When trigonal CaZn<sub>2</sub>As<sub>2</sub> (P-3m1, trigonal) is calculated with evGW0 from r2SCAN, the smallest direct gap from eigenvalue self-consistent GW0 is 1.55 eV. We ran evGW0 from r2SCAN on tetragonal AgBSe<sub>2</sub> (I-42d, tetragonal) and found that its smallest direct gap from eigenvalue self-consistent GW0 is 2.91 eV. We ran evGW0 from r2SCAN on SrMg2N2 (P-3m1) and found that its smallest direct gap from eigenvalue self-consistent GW0 is 3.48 eV. When tetragonal In<sub>2</sub>GeTe (I-42d, tetragonal) is calculated with evGW0 from r2SCAN, the smallest direct gap from eigenvalue self-consistent GW0 is 0.48 eV. We ran evGW0 from r2SCAN on orthorhombic Ba(ClO<sub>4</sub>)<sub>2</sub> (Fddd, orthorhombic) and found that its smallest direct gap from eigenvalue self-consistent GW0 is 10.45 eV. We ran evGW0 from r2SCAN on BaSr2MgSi2O8 (P-3m1) and found that its smallest direct gap from eigenvalue self-consistent GW0 is 8.43 eV. In the lab, WO3 (P21/c) shows a smallest direct gap of 3.5 eV (direct optical gap, photoelectrochemical). We ran evGW0 from r2SCAN on monoclinic WO<sub>3</sub> (P2<sub>1</sub>/c, monoclinic) and found that its smallest direct gap from eigenvalue self-consistent GW0 is 3.30 eV. In experiments on LiGaTe2 (I-42d), the band gap is 2.31 eV (chalcopyrite). When chalcopyrite LiGaTe2 (I-42d) is calculated with evGW0 from r2SCAN, the smallest direct gap from eigenvalue self-consistent GW0 is 3.10 eV. In experiments on CaS (Fm-3m), the smallest direct gap is 5.34 eV (NaCl structure, 2 K, at X). We ran evGW0 from r2SCAN on rock-salt CaS and found that its smallest direct gap from eigenvalue self-consistent GW0 is 5.64 eV. We ran evGW0 from r2SCAN on cubic Mg<sub>6</sub>SiO<sub>8</sub> (Fm-3m, cubic) and found that its smallest direct gap from eigenvalue self-consistent GW0 is 8.77 eV. We ran evGW0 from r2SCAN on orthorhombic Li<sub>3</sub>AgS<sub>2</sub> (Ibam, orthorhombic) and found that its smallest direct gap from eigenvalue self-consistent GW0 is 3.80 eV. When hexagonal Ca<sub>3</sub>SiO<sub>5</sub> (P6<sub>3</sub>mc, hexagonal) is calculated with evGW0 from r2SCAN, the smallest direct gap from eigenvalue self-consistent GW0 is 5.57 eV. We ran evGW0 from r2SCAN on pyrite-type MgSe<sub>2</sub> and found that its smallest direct gap from eigenvalue self-consistent GW0 is 3.60 eV. When Mg2ZnP2 (P3m1) is calculated with evGW0 from r2SCAN, the smallest direct gap from eigenvalue self-consistent GW0 is 2.45 eV. We ran evGW0 from r2SCAN on tetragonal Ga<sub>2</sub>SnTe (I-42d, tetragonal) and found that its smallest direct gap from eigenvalue self-consistent GW0 is 0.59 eV. In the lab, Ca2CdAs2 (Cmc21) shows a band gap of 1.0 eV (UV/vis absorption). We ran evGW0 from r2SCAN on Ca2CdAs2 (Cmc21) and found that its smallest direct gap from eigenvalue self-consistent GW0 is 1.88 eV.